Calculated properties

WC gives TaNb3B2C2 in Cm (remark: doubtful: it includes the strain energy of another functional's geometry) an enthalpy of formation of -0.40 eV per atom.

PBEsol predicts that FePdCu2 in P4mm has a longitudinal acoustic velocity (polycrystalline average) of 5.230 km/s, a transverse acoustic velocity v_T in polycrystalline form of 2.633 km/s and a Debye temperature Θ_D from the average sound velocity of 381.3 K.

HISS predicts that Pb3SnTi2O9 in P4mm has an average volume per atom of 13.4 Å³/atom.

PBEsol predicts that MgCdHg2S4 in Pm has an average volume per atom of 24.5 Å³/atom.

mBEEF gives ZnSiN2 in R-3m a hole effective mass (harmonic mean over directions) of 0.666 m_e.

PET-OMAD-S (machine-learned potential) predicts that YLiS2 in P2/m has an average volume per atom of 21.4 Å³/atom.

PBEsol gives ordered MgAl1.5Ga0.5O4 in Cm a static k value of 16.7.

HSE06 predicts that AlGeSi6 in R3 has a density of states within about 0.2 eV of the Fermi energy of 0.177 states/eV per atom.

PBEsol predicts that Ta2CrIr in P4/mmm has a Debye temperature Θ_D from the average sound velocity of 271.8 K.

HSE06 predicts that YScInAl in P4mm has a calculated bandgap of 0.00 eV.

PBEsol gives Zr2PdSb3 in P-4m2 (+3% biaxial strain in the (001) plane) a density of states within about 0.2 eV of the Fermi energy of 0.557 states/eV per atom, a strain energy of 20.16 meV per atom and an avg. in-plane stress (+ = tension) of 4.831 GPa.

optPBE-vdW predicts that YSeCl in Pmmn has a highest Gamma-point phonon wavenumber of the calculated cell of 252.8 cm⁻¹.

revTPSS predicts that Ga2SnTe in I-42d has an enthalpy of formation of -0.09 eV per atom.

HSE06+BSE gives CsRbLa2O4 in P-6m2 (+3% biaxial strain in the (0001) plane, other dimensions held) a BSE refractive index at 589 nm of 2.058.

r2SCAN gives Hf2BSe MAX phase a density ρ of 10.98 g cm⁻³, a mean nearest-neighbour distance of 2.484 Å, a cell length a of 3.533 Å, a c-axis lattice parameter of 12.51 Å and an average distance from the B site to its 6 nearest neighbors of 2.385 Å. In experiments on it, a = 3.523, c = 12.478 Å (X-ray diffraction).

PET-OMat-S (machine-learned potential) predicts that CaAlNbIr2 in I-4m2 has an isotropic shear modulus μ (Hill approximation) of 38.12 GPa, a VRH Young's modulus of 104.3 GPa, an elastic modulus C11 of 158.9 GPa, an elastic modulus C12 of 107.2 GPa, an elastic modulus C13 of 112.4 GPa and an elastic modulus C33 of 214.8 GPa.

r2SCAN+D3(BJ) gives MgSeO4 in Cmcm an enthalpy of formation of -1.63 eV per atom. Experimentally, MgSeO4 (phase not stated) has a formation enthalpy of -1.6778 eV/atom (powder, 298.15 K, solution calorimetry).

r2SCAN+D4 predicts that BiSb3Te6 in Pm has an enthalpy of formation of -0.17 eV per atom.

r2SCAN gives RbKPdC2 in P3m1 (remark: without LO-TO splitting) an ω_max(Γ) of 1863 cm⁻¹. As measured, RbKPdC2 (alloy, P-3m1) has a highest zone-centre phonon of 1842 cm⁻¹ (Raman).

AM05 gives IrPb in P63/mmc a density of states within about 0.4 eV of the Fermi energy of 0.619 states/eV per atom.

MACE-MPA-0 (machine-learned potential) gives SrPtWO6 in P312 an average volume per atom of 14.8 Å³/atom.

HSE06 predicts that CaPt3Al2 in P6/mmm has an average volume per atom of 17.6 Å³/atom.

PBEsol gives YAuSTe in R-3m an enthalpy of formation of -1.08 eV per atom.

HSE06 predicts that ordered Sc0.5Ga0.5N in P2/m (biaxially strained by -1.2% in the (100) plane) has a calculated bandgap of 2.53 eV.